Simulation summary

crystal & system & theory & result & expt. \\
\hline
fluorite CdF$_{2}$ & +2.4% biaxial strain in the (111) plane & PET-OMat-S+D3(BJ) (machine-learned potential) & volume per atom 13.7 Å3/atom & unstrained CdF2 (Fm-3m): volume = 13.03 Å³/atom (diffraction) \\
rock salt TbN & +1.6% uniaxial strain along [111], other dimensions held & DFT (PBE) & avg. NN distance r$_{NN}$ 2.467 Å; shortest center-to-vertex distance in the Tb coordination polyhedron 2.467 Å; longest Tb–neighbour distance in the first coordination sphere 2.467 Å & - \\